Formula; Space group; System; Functional; Remark; Result; measured
hexagonal Sn2CGe; P-6m2; -; r²SCAN+rVV10; -; density of states N(E) averaged over approximately E_F ± 0.2 eV 0.588 states/eV per atom; -
C15 HfV2; Fd-3m; -; DFT (PBEsol); -; "cell parameter a 7.217 Å; calculated density 9.907 g/cm3; nearest-neighbor distance averaged over all atoms 2.699 Å; d_min(V–first shell) 2.552 Å; longest center-to-vertex distance in the V coordination polyhedron 2.552 Å"; a = 7.398 Å (diffraction), density 9.3 g/cm³ (Laves C15)
rhombohedral InVCGe; R3m; -; PET-OMat-S (machine-learned potential); -; lowest optical phonon frequency at Γ (imaginary shown as negative) 61.55 cm^-1; -
WMoS2Te2; P3m1; at 6 GPa; rev-vdW-DF2; -; volume change -9.028 %; -
cubic AgPO3; Fd-3m; -; r2SCAN meta-GGA; -; atomic volume 9.7 A^3/atom; AgPO3 (P21/c): volume 13.24 Å³/atom (293 K, diffraction)
orthorhombic ScPb2NbO6; Amm2; -; DFT (PBEsol); -; ε_s 48.3; -
cubic MnCo3; Pm-3m; lattice parameters set to IrCo3 values; DFT-LDA; doubtful; "density of states N(E) averaged over approximately E_F ± 0.2 eV 1.451 states/eV per atom; Fermi-surface average of v_F 2.560 10⁵ m/s; DOS spin polarization near E_F 35.10 %; largest local magnetic moment (spin contribution) 2.254 μB"; unstrained Co0.75Mn0.25 (alloy, Fm-3m): ordered moment 0.6 μB (for Co, average moment)
tetragonal Cs4LiFeBr8; P4/mmm; +4.5% (001) biaxial strain, out-of-plane dimension fixed; PET-OMat-S (machine-learned potential); -; "strain energy per atom 7.993 meV per atom; mean in-plane stress (negative in compression) 0.537 GPa"; -
PtZrTiS6; -; atomically thin sheet; DFT (PBE); -; electron affinity 5.23 eV; -
monoclinic Mn2Rh2SbBi3; Pm; -; r2SCAN meta-GGA; -; computed energy gap 0.00 eV; -
C15 ZrV2; Fd-3m; +1.2% biaxial strain in the (001) plane; r2SCAN meta-GGA; -; lowest optical phonon frequency at Γ (imaginary shown as negative) -44.50 cm^-1; -
MgZn5O6; P3m1; +2% biaxial strain in the (0001) plane; HSE06@PBE; -; computed smallest direct gap 2.666 eV; -